First-principles data

Fe2CoPt3Ni2 (Pmm2) by MACE-MPA-0 (machine-learned potential) => formation energy from the elements -0.2 eV atom⁻¹
InGaP2 (P3m1) by PET-OMat-S+D3(BJ) (machine-learned potential) (remark: without LO-TO splitting) => highest-frequency Γ mode without LO–TO splitting 366 1/cm [expt.: InGaP2 (alloy, F-43m): highest zone-centre phonon 372 cm⁻¹ (infrared transmission)]
monoclinic ordered Sn0.25Ge0.5Si0.25O2 (C2), under biaxial strain of -3% in the (100) plane by r2SCAN => theoretical smallest direct gap 3.564 eV
rhombohedral BaAl2ZrO6 (R32) by HSE06 => theoretical smallest direct gap 4.546 eV
cubic cesium monoantimonide (CsSb) (F-43m) by revTPSS (remark: doubtful: it includes the strain energy of another functional's geometry) => ΔE relative to P212121 1228 meV per atom
tetragonal ordered CuGa0.5In0.5Se2 (I-4), +2.4% biaxial (001) strain at constant perpendicular cell length by PBE0 (remark: doubtful: it includes the strain energy of another functional's geometry) => E_strain -0.955 meV per atom
CuGaCr4S8 (F-43m), +2% uniaxial strain along [111] by MACE-MPA-0 (machine-learned potential) => volume per atom 18 A^3/atom
trigonal MgCdNF (P3m1), under biaxial strain of +3% in the (0001) plane by PET-OMat-S (machine-learned potential) => volume per atom 16 A^3/atom
trigonal TiPtS2Se2 (P-3m1) by WC => density of states within about 0.2 eV of the Fermi energy 0.238 states/eV per atom
WZrSeTe3 (P3m1), -2.25% uniaxial strain along [1-100] by rev-vdW-DF2 => density of states within about 0.2 eV of the Fermi energy 0.382 states/eV per atom
rhombohedral Pb3Ge2Te5 (R-3m), under biaxial strain of -1% in the (10-10) plane by PBEsol (remark: doubtful) => hole effective mass (harmonic mean over directions) 0.073 m_0
hexagonal HgGa3 (P6_3/mmc) by PBEsol => ρ 8.740 g/cc, avg. NN distance rNN 2.971 Å, a 6.095 Å, c 4.840 Å, ⟨dNN⟩ (Hg site, 12-fold coordination) 3.036 Å
trigonal ordered Sn0.3125Ge0.6875 (P3m1), P = 1 GPa by revPBE+D3(BJ) => theoretical VBM–CBM gap 0.0 eV
tetragonal Cs2FBr (P4/mmm) by HSE06@PBE => theoretical VBM–CBM gap 5.8 eV
monoclinic ordered Sc0.5In0.5N (C2/m), [001], [010] shear strain component = +0.75% by HSEsol => theoretical smallest direct gap 2.535 eV
Ce3HfO8 (C2/m) by LDA (remark: doubtful) => electron effective mass m* 6.33 m_0
O3-NaScO2 (R-3m), +3% biaxial (0001) strain at constant perpendicular cell length by PBE => theoretical smallest direct gap 4.519 eV
Al2SeS, sheet by PBEsol => ionization energy 6.1 eV
orthorhombic RuIrNiCu (Pmm2) by PBE => a 2.686 Å, b-axis length 3.716 Å, c 5.183 Å, ρ 13.34 g/cc, avg. NN distance rNN 2.569 Å, shortest Ni–X distance (X in the first shell) 2.573 Å
rock-salt strontium telluride (Fm-3m) by PBEsol => electron effective mass m* 0.33 m_0
CdI2 (R-3m) by LDA => G_VRH 11.18 GPa, VRH-averaged elastic modulus E 28.65 GPa, single-crystal elastic constant C11 50.86 GPa, single-crystal elastic constant C12 18.00 GPa, single-crystal elastic constant C13 11.22 GPa [expt.: CdI2 (CdI2 type, P-3m1): shear modulus 8.51 GPa (298 K, Hill average from single-crystal constants, Brillouin scattering)]
tetragonal lithium nickel oxide (LiNiO2) (P4/mmm) by PBEsol => Debye characteristic temperature from elastic data 732.7 K
trigonal Ge5Si (P3m1), under biaxial strain of +1% in the (0001) plane by PBEsol => volume per atom 23 A^3/atom
2H-molybdenum ditelluride, P = 1 GPa by LDA => volume per atom 24 A^3/atom [expt.: MoTe2 (P63/mmc) at ambient pressure: volume 24.96 Å³/atom (diffraction)]
orthorhombic TaVN2 (Pmm2) by PBEsol => Debye characteristic temperature from elastic data 735.7 K
orthorhombic tin monoxide (SnO) (Pmn2_1), under biaxial strain of +2.4% in the (010) plane by LDA => lowest Γ-point phonon frequency excluding acoustic modes (imaginary reported as negative) 99.78 1/cm
In3P2As (C2221) by PBE+D3 (remark: doubtful: the gap is so narrow that the bands may be crossed or inverted) => theoretical VBM–CBM gap 0.1 eV
ZrPtS2Se2 (P2/m) by GW (G0W0@PBE) => theoretical smallest direct gap 1.216 eV
monoclinic InGa3Al2N6 (Cm), uniaxial [010] strain of +1% by PET-OMAD-S+D3(BJ) (machine-learned potential) => E_strain 0.882 meV per atom, uniaxial stress σ (positive in tension) 2.469 GPa
tetragonal C2SiN4 (I-42d) by HSE06@PBE => theoretical smallest direct gap 4.378 eV
tetrataenite (NiFe) by LDA => net magnetization 1.5 μ_B/atom [expt.: Fe0.5Ni0.5 (alloy, Fm-3m): saturation moment per atom 1.65 μB (magnetisation)]
trigonal ordered In0.5Al0.5N (P3m1) by LAK => electron effective mass m* 0.19 m_0